Calculated properties

Co$_{2}$Ni$_{2}$SiGe$_{3}$ (space group No. 6), -2% [010] uniaxial strain by DFT-LDA => DOS near E$_{F}$ (about ±0.2 eV) 0.374 states/eV per atom, E(ε) − E(0) 0.773 meV per atom, uniaxial tensile stress (negative in compression) -1.180 GPa
tantalum arsenide (space group No. 194) by WC => DOS near E$_{F}$ (about ±0.2 eV) 0.300 states/eV per atom, mean Fermi velocity ⟨v$_{F}$⟩ 3.545 10⁵ m/s, total energy with respect to the I41md structure 78.64 meV per atom
NbSe2 (space group P63/mmc), at 1 GPa by PBE+D3(BJ) => DOS near E$_{F}$ (about ±0.2 eV) 0.838 states/eV per atom, isotropically averaged Drude plasma energy 3.247 eV, in-plane Drude plasma frequency 3.578 eV, unscreened plasma frequency along c 2.455 eV, bulk resistivity × MFP, directional mean 14.76 10⁻¹⁶ Ω m², ρ$_{0λ}$ within the basal plane 11.84 10⁻¹⁶ Ω m²; vs experiment: NbSe2 (P63/mmc): plasma energy 1.21 eV (along c, from the integrated optical conductivity, on a single crystal), plasma energy 2.71 eV (in the basal plane, from the integrated optical conductivity, on a single crystal)
BaAg$_{2}$Ga (space group No. 166) by DFT (r2SCAN) => DOS near E$_{F}$ (about ±0.2 eV) 0.507 states/eV per atom
silver subfluoride (Ag$_{2}$F) (space group No. 164) by DFT (PBE) => DOS near E$_{F}$ (about ±0.2 eV) 0.127 states/eV per atom, G$_{VRH}$ 17.59 GPa, Young's modulus (Voigt–Reuss–Hill average) 49.15 GPa, elastic modulus C$_{11}$ 92.97 GPa, elastic modulus C$_{12}$ 56.25 GPa, elastic modulus C$_{13}$ 70.68 GPa
Au$_{2}$CuInBi (space group No. 156) by DFT (r2SCAN) => DOS near E$_{F}$ (about ±0.2 eV) 0.352 states/eV per atom
platinum (space group No. 225), ε$_{biax}$ = +1.6% in the (001) plane, all other strains zero by revTPSS => DOS near E$_{F}$ (about ±0.2 eV) 1.837 states/eV per atom, mean Fermi velocity ⟨v$_{F}$⟩ 4.154 10⁵ m/s
Pb$_{4}$C$_{3}$Ge (space group No. 38) by PBE+D3(BJ) => DOS near E$_{F}$ (about ±0.2 eV) 0.188 states/eV per atom
PtCuSn2 (space group Pnnm) by DFT-LDA => DOS near E$_{F}$ (about ±0.2 eV) 0.385 states/eV per atom
TiNiCuAl (space group No. 99), ε$_{biax}$ = -1.2% in the (001) plane by DFT (PBE) (remark: doubtful) => DOS near E$_{F}$ (about ±0.2 eV) 0.796 states/eV per atom, largest local magnetic moment (spin contribution) 0.363 Bohr magnetons, E(ε) − E(0) 1.960 meV per atom
body-centered cubic elemental silver by RPBE (remark: doubtful) => DOS near E$_{F}$ (about ±0.2 eV) 0.284 states/eV per atom
Sn3Si7 (space group I-4m2) by optB88-vdW => DOS near E$_{F}$ (about ±0.2 eV) 0.126 states/eV per atom
BiSe$_{3}$ (space group No. 123), at the lattice parameters of AuSe$_{3}$ by r2SCAN+D3(BJ) => DOS near E$_{F}$ (about ±0.2 eV) 0.469 states/eV per atom
WVO$_{4}$ (space group No. 65) by PW91 => DOS near E$_{F}$ (about ±0.2 eV) 0.426 states/eV per atom, spin polarization near the Fermi level 62.67 %, largest local magnetic moment (spin contribution) 1.607 Bohr magnetons
simple cubic arsenic by DFT-LDA => DOS near E$_{F}$ (about ±0.2 eV) 0.422 states/eV per atom
chromium antimonide (space group No. 194), under 7.5 GPa by DFT-LDA => DOS near E$_{F}$ (about ±0.2 eV) 0.673 states/eV per atom, mean Fermi velocity ⟨v$_{F}$⟩ 3.424 10⁵ m/s, spin polarization near the Fermi level 22.34 %, largest local magnetic moment (spin contribution) 2.113 Bohr magnetons; vs experiment: CrSb (B8_1 (NiAs type), P63/mmc) at ambient pressure: ordered moment 2.7 μB (for Cr, given as 2S, below Neel point, neutron diffraction)
kappa-Fe$_{3}$AlC, -0.75% [001] uniaxial strain by DFT (PBEsol) => DOS near E$_{F}$ (about ±0.2 eV) 1.033 states/eV per atom, spin polarization near the Fermi level -47.42 %, largest local magnetic moment (spin contribution) 1.013 Bohr magnetons, E(ε) − E(0) 0.914 meV per atom, uniaxial tensile stress (negative in compression) -3.445 GPa
VPd$_{3}$Ni$_{2}$SiGe$_{2}$ (space group No. 6), ε$_{biax}$ = -1.2% in the (001) plane by DFT (PBEsol) => DOS near E$_{F}$ (about ±0.2 eV) 0.656 states/eV per atom, spin polarization near the Fermi level -16.04 %, largest local magnetic moment (spin contribution) 0.986 Bohr magnetons, E(ε) − E(0) 1.996 meV per atom, average in-plane stress (σ$_{xx}$ + σ$_{yy}$)/2 (tensile > 0) -2.067 GPa
Ba$_{2}$TiMnO$_{6}$ (space group No. 123) by DFT (r2SCAN) (remark: not the ground state) => DOS near E$_{F}$ (about ±0.2 eV) 0.111 states/eV per atom, spin polarization near the Fermi level 28.64 %, largest local magnetic moment (spin contribution) 2.657 Bohr magnetons
Pt$_{3}$NiSi$_{4}$ (space group No. 6), ε$_{biax}$ = -1% in the (001) plane by DFT (PBEsol) => DOS near E$_{F}$ (about ±0.2 eV) 0.278 states/eV per atom, E(ε) − E(0) 2.652 meV per atom, average in-plane stress (σ$_{xx}$ + σ$_{yy}$)/2 (tensile > 0) -3.000 GPa
Fe2Co2N (space group P4/mmm), -3.6% biaxial strain in the (001) plane by LAK => DOS near E$_{F}$ (about ±0.2 eV) 0.648 states/eV per atom, spin polarization near the Fermi level -76.80 %, largest local magnetic moment (spin contribution) 2.808 Bohr magnetons
Zr2Nb2MoC5 (space group R-3m) by DFT (r2SCAN) => DOS near E$_{F}$ (about ±0.2 eV) 0.317 states/eV per atom
AuGa2 (space group Fm-3m) by DFT (PBEsol) => DOS near E$_{F}$ (about ±0.2 eV) 0.304 states/eV per atom, mean Fermi velocity ⟨v$_{F}$⟩ 11.29 10⁵ m/s, G$_{VRH}$ 18.90 GPa, Young's modulus (Voigt–Reuss–Hill average) 52.85 GPa, elastic modulus C$_{11}$ 102.1 GPa, elastic modulus C$_{12}$ 79.15 GPa
InBN$_{2}$ (space group No. 156) by rev-vdW-DF2 => DOS near E$_{F}$ (about ±0.2 eV) 0.628 states/eV per atom, mean Fermi velocity ⟨v$_{F}$⟩ 2.861 10⁵ m/s